Within TASK, In4GeSb2Te (space group I-42m) is found to have a theoretical minimum direct band gap of 0.482 eV.

CaInMgZn<sub>2</sub> (space group I-4m2) was studied in hybrid DFT (HSE06), where its electronic DOS in a window of about ±0.2 eV centered on the Fermi energy equals 0.403 states/eV per atom, its C<sub>11</sub> equals 38.14 GPa, its C<sub>12</sub> equals 51.23 GPa, its C<sub>13</sub> equals 43.61 GPa, its C<sub>33</sub> equals 58.21 GPa and its C<sub>44</sub> equals 24.10 GPa.

AsIZn<sub>2</sub> (space group I-42d) was studied in HSEsol, where its theoretical band gap equals 2.12 eV.

Within SCAN+rVV10, GeIn<sub>2</sub>Ni<sub>3</sub> (space group P6/mmm) is found to have a formation energy of -0.20 eV/atom.

Within PET-MAD-S 1.6 (machine-learned potential), Bi<sub>2</sub>O<sub>2</sub>Te (space group I4/mmm) (+2% uniaxial strain along [001]) is found to have a min. optical phonon freq. at Γ (imag. as negative) of 30.43 1/cm.

Within DFT (PBEsol), Ba2Zn3 (space group Immm) (on the lattice of Ca2Zn3) is found to have an electronic DOS in a window of about ±0.2 eV centered on the Fermi energy of 0.553 states/eV per atom, a ħω_p (directional average) of 4.188 eV and a direction-averaged ρλ of 15.96 10⁻¹⁶ Ω m².

AlZn<sub>3</sub> (space group I4/mmm) was studied in HISS (remark: without LO-TO splitting), where its maximum zone-center phonon frequency (no LO-TO splitting) equals 232 1/cm.

HfN<sub>2</sub>V<sub>3</sub> (space group Amm2) (on the lattice of HfZr3N2) was studied in DFT (PBEsol), where its electronic DOS in a window of about ±0.2 eV centered on the Fermi energy equals 1.055 states/eV per atom, its near-E<sub>F</sub> spin polarization equals 3.66 % and its largest atomic spin magnetic moment equals 0.935 Bohr magnetons.

BiSbTe<sub>3</sub> (space group P2<sub>1</sub>/m) was studied in hybrid DFT (HSE06) (remark: without LO-TO splitting), where its maximum zone-center phonon frequency (no LO-TO splitting) equals 169 1/cm. Experimentally, BiSbTe3 (alloy, R-3m) has a highest zone-centre phonon of 155.5 cm⁻¹ (Raman).

Within DFT (r2SCAN), LiInTe2 (space group P-3m1) (at 2 GPa) is found to have a min. optical phonon freq. at Γ (imag. as negative) of 90.18 1/cm.

Within DFT (r2SCAN), MgGa2PbN4 (space group I-42m) is found to have a min. optical phonon freq. at Γ (imag. as negative) of 138.8 1/cm, an average lattice thermal conductivity at 300 K of 50.48 W/m·K, a phonon thermal conductivity perpendicular to the c-axis at 300 K of 51.49 W/m·K and a c-axis component of the lattice thermal conductivity tensor at 300 K of 48.46 W/m·K.

CuPdPtTa (space group I-4m2) was studied in hybrid DFT (HSE06), where its theoretical band gap equals 0.00 eV.

ordered Ga<sub>0.5</sub>In<sub>0.5</sub>F<sub>2</sub> (space group C2/c) was studied in DFT (PBEsol), where its min. optical phonon freq. at Γ (imag. as negative) equals 26.27 1/cm, its one-third of the trace of the high-frequency dielectric tensor equals 3.626 and its zero-frequency electronic refractive index (directional average) equals 1.904.

B19 IrW (-1.5% biaxial strain in the (010) plane) was studied in vdW-DF2, where its theoretical band gap equals 0.00 eV.

Within DFT (PBEsol), PbS<sub>5</sub>Sr<sub>4</sub> (space group I4/mmm) is found to have a min. optical phonon freq. at Γ (imag. as negative) of 39.10 1/cm, a one-third of the trace of the high-frequency dielectric tensor of 6.599, an average lattice thermal conductivity at 300 K of 3.379 W/m·K, a phonon thermal conductivity perpendicular to the c-axis at 300 K of 4.243 W/m·K, an isotropic average of the lattice thermal conductivity tensor at 300 K in the absence of isotopic disorder of 3.397 W/m·K and a zero-frequency electronic refractive index (directional average) of 2.569.

zircon-type LuPO4 (space group I41/amd) (at 8 GPa) was studied in DFT (r2SCAN), where its theoretical minimum direct band gap equals 7.248 eV. Experiment gives LuPO4 (I41/amd) at ambient pressure a band gap of 8.27 eV (approximate).